At the r2SCAN+D3(BJ) level, CH2ClI (Pna21) (at 4 GPa) (remark: without LO-TO splitting) shows a top zone-centre optical mode of 3223 cm^-1.

According to hybrid DFT (HSE06), MoNiSb2 (P6_3/mmc, No. 194) (remark: without LO-TO splitting) has a top zone-centre optical mode of 246 cm^-1.

At the DFT (PBEsol) level, Ag2SeSiTe3Zn (Cm, No. 8) (remark: without LO-TO splitting) shows a top zone-centre optical mode of 361 cm^-1.

According to PET-MAD-S 1.6 (machine-learned potential), AgAuSe4SiZn (I-4, No. 82) (remark: without LO-TO splitting) has a top zone-centre optical mode of 398 cm^-1.

According to PET-MAD-S 1.6+D3(BJ) (machine-learned potential), C2H4Sb4 (Cc) (at 4.5 GPa) (remark: without LO-TO splitting) has a top zone-centre optical mode of 3046 cm^-1.

At the DFT (PBEsol) level, SbTlF6 (R-3) (remark: without LO-TO splitting) shows a top zone-centre optical mode of 622 cm^-1.

At the DFT (PBEsol) level, NaO6ScTi2 (R3, No. 146) (remark: without LO-TO splitting) shows a top zone-centre optical mode of 794 cm^-1.

According to DFT (PBEsol), WInCl6 (F-43m) (remark: without LO-TO splitting) has a top zone-centre optical mode of 384 cm^-1.

At the MACE-MPA-0 (machine-learned potential) level, BiPd2 (Cmc2_1, No. 36) (remark: without LO-TO splitting) shows a top zone-centre optical mode of 146 cm^-1.

According to SevenNet-l3i5 (machine-learned potential), AgInTe2 (Amm2) (remark: without LO-TO splitting) has a top zone-centre optical mode of 170 cm^-1. As measured, AgInTe2 (I-42d) has a highest zone-centre phonon of 168 cm⁻¹ (far-infrared reflectivity).

At the PET-OMat-S (machine-learned potential) level, IrNb2O8W (Imm2, No. 44) (remark: without LO-TO splitting) shows a top zone-centre optical mode of 719 cm^-1.

At the rVV10 level, CoPt5Zn4 (P4/mmm, No. 123) (remark: without LO-TO splitting) shows a top zone-centre optical mode of 224 cm^-1.

At the SevenNet-l3i5 (machine-learned potential) level, O11Sc4Ta2 (P-1, No. 2) (remark: without LO-TO splitting) shows a top zone-centre optical mode of 795 cm^-1.

According to DFT (PBEsol), Co2GaGe (Fm-3m, No. 225) (remark: without LO-TO splitting) has a top zone-centre optical mode of 221 cm^-1.

According to PET-OMat-S (machine-learned potential), Fe2Mn3Pd (P3m1, No. 156) (remark: not the ground state; without LO-TO splitting) has a top zone-centre optical mode of 254 cm^-1.

According to PET-MAD-S 1.6+D3(BJ) (machine-learned potential), C2H4Bi4 (Cc, No. 9) (remark: without LO-TO splitting) has a top zone-centre optical mode of 3023 cm^-1.